Simulation summary

[HSE06+D3] ordered In0.5Al0.5P [#122]: mean atomic volume = 22.1 Å³ per atom
[r2SCAN+rVV10] Bi4TeSe4S [#166]: mean atomic volume = 29.5 Å³ per atom
[DFT (r2SCAN)] NaBa3Cu5Ag [P21/m]: mean atomic volume = 26.7 Å³ per atom
[DFT (r2SCAN)] intermetallic Ir5HgPb2Sn4 [#164]: mean atomic volume = 21.3 Å³ per atom
[DFT (r2SCAN)] NdB6 (neodymium hexaboride) [#221]: mean atomic volume = 10.1 Å³ per atom [lab value: volume = 10.05 Å³/atom (diffraction)]
[DFT (r2SCAN)] geikielite (MgTiO3) [R-3]: mean atomic volume = 10.2 Å³ per atom [lab value: volume = 10.26 Å³/atom (diffraction)]
[DFT (r2SCAN)] Sc7IrMo8O32 [C2/m]: mean atomic volume = 11.4 Å³ per atom
[r2SCANh] Mg8Be8PbSn15P32 [#1]: mean atomic volume = 22.3 Å³ per atom